Computed values

We ran GW (G₀W₀@PBEsol) on Al2InGaSb4 (P-42m) and found that its theoretical band gap Eg is 0.77 eV. When the (001) surface of Si (C2/m) (7.9 Å film, hydrogen-capped) is calculated with HSE06@PBE, the theoretical band gap Eg is 1.72 eV. Experimentally, bulk Si (Fd-3m) has a band gap of 1.11 eV (298 K). We ran r2SCAN+rVV10 on a freestanding sheet of bulk Janus 3R-MoSSe (number of layers: 1) and found that its theoretical band gap Eg is 1.78 eV. In the lab, MoSSe (Janus 1H monolayer, P3m1) shows an optical gap of 1.75 eV (monolayer, 77 K, photoluminescence). We ran HSE on the (110) zinc-blende CuCl surface (9.4 Å thick film) and found that its theoretical band gap Eg is 2.71 eV. Measurements on bulk CuCl (F-43m) find a band gap of 3.4 eV (4 K). When a (110)-oriented slab of Mg₂Pb (approx. thickness 10 Å, Sn instead of the outermost Pb) is calculated with HSE03, the theoretical band gap Eg is 0.25 eV. When ordered Al₀.₇₅In₀.₂₅P (P4̄3m, cubic) is calculated with revPBE, the theoretical band gap Eg is 1.81 eV. When the (112̄0) ordered NiP₀.₅As₀.₅ surface (P6̄m2, hexagonal) (7.0 Å thick film) is calculated with GGA-PBE, the theoretical band gap Eg is 0.00 eV. We ran LDA on a freestanding sheet of WMoSe₂Te₂ (Cm, monoclinic) (2 layers thick) and found that its theoretical band gap Eg is 1.01 eV. When a (100)-oriented slab of ordered Ga₀.₅Al₀.₅N (thickness ≈ 10 Å, indexed as {11-20} in the underlying hexagonal cell) is calculated with GGA-PBE, the theoretical band gap Eg is 2.31 eV. We ran HSE06@PBE on the (100) SnCO₄ surface (I4̄, tetragonal) (7.3 Å thick film) and found that its theoretical band gap Eg is 4.18 eV. We ran HSE on the (112̄0) Hg₃SeTe₂ surface (P3m1, trigonal) (9.0 Å thick film) and found that its theoretical band gap Eg is 1.22 eV. We ran HSE on the (112̄0) Al₂AsBi surface (R3m, rhombohedral) (8.5 Å thick film) and found that its theoretical band gap Eg is 1.19 eV. We ran GGA-PBEsol on Fe2CoPt (Cmcm) and found that its theoretical band gap Eg is 0.00 eV. We ran HSE06@PBE on Tl₃AsSe₂S (Cm, monoclinic) and found that its theoretical band gap Eg is 1.19 eV. When ZnCdSe₂O₆ (P2₁/c, monoclinic) is calculated with HSE, the theoretical band gap Eg is 4.87 eV. When CdCl2-type CoCl₂ (R3̄m, rhombohedral) is calculated with r2SCAN+rVV10, the theoretical band gap Eg is 1.51 eV. When it is measured, the optical gap is 3.35 eV (single crystal, charge-transfer absorption edge). We ran LDA on the (110) BeNi surface (Pm3̄m, cubic) (11.0 Å thick film) and found that its theoretical band gap Eg is 0.00 eV. When a sheet of WMoO6 (Pmc21) (2 layers) is calculated with HSE06@PBE, the theoretical band gap Eg is 2.33 eV. We ran r²SCAN on a (101)-oriented slab of Th₂Ag (approx. thickness 9 Å, Hg instead of the outermost Ag) and found that its theoretical band gap Eg is 0.00 eV. When the (110) CSi₂ surface (Imma, orthorhombic) (11.3 Å thick film) is calculated with r²SCAN, the theoretical band gap Eg is 0.00 eV. When the (0001) surface of beta-Si3N4 (P63/m) (5.8 Å film) is calculated with r2SCAN+D3(BJ), the theoretical band gap Eg is 2.84 eV. In the lab, bulk Si3N4 (amorphous) shows a band gap of 5.0 eV (298 K). When the (010) InGaAlAs₃ surface (Imm2, orthorhombic) (4.2 Å thick film) is calculated with PBE0@PBE, the theoretical band gap Eg is 2.73 eV. When the (0001) surface of hexagonal Na3Sb (P63/mmc) (19.1 Å film) is calculated with HSE06@PBE, the theoretical band gap Eg is 1.07 eV. Measurements on bulk Na3Sb (α, P63/mmc) find a band gap of 1.1 eV. When ordered GaAs₀.₈Sb₀.₂ (Imm2, orthorhombic) is calculated with GGA-PBE (remark: doubtful: the gap is so narrow that the bands may be crossed or inverted), the theoretical band gap Eg is 0.03 eV. We ran HSE06@PBE on Y₂TeO₆ (R3̄, rhombohedral) and found that its theoretical band gap Eg is 4.98 eV. We ran HSE on the (110) α-YbH₂ surface (7.4 Å thick film) (remark: 4f levels left out) and found that its theoretical band gap Eg is 3.60 eV. We ran HSE on SnSSe (P3m1, trigonal) and found that its theoretical band gap Eg is 1.42 eV. When SnSSe (alloy, P-3m1) is measured, the band gap is 1.59 eV (nanostructure, diffuse reflectance). We ran rev-vdW-DF2 on Sn3GeO8 (P2) and found that its theoretical band gap Eg is 0.76 eV. We ran GGA-PBE on the (111) ordered Mg₀.₇₅Cd₀.₂₅ surface (Pm3̄m, cubic) (12.5 Å thick film) and found that its theoretical band gap Eg is 0.00 eV. We ran GGA-PBE on TaNbC (P31m, trigonal) and found that its theoretical band gap Eg is 0.00 eV. When a (001)-oriented slab of ordered Hf₀.₅Zr₀.₅O₂ (approximately 7 Å in thickness, {100}-oriented in the parent tetragonal frame, sulfur in place of the outermost oxygen) is calculated with GGA-PBE, the theoretical band gap Eg is 0.00 eV. When the (010) surface of marcasite FeTe2 (Pnnm) (6.3 Å film) is calculated with RPBE (remark: doubtful), the theoretical band gap Eg is 0.00 eV. In experiments on bulk FeTe2 (marcasite, Pnnm), the band gap is 0.92 eV (polycrystal, thermal gap, from data above 600 K).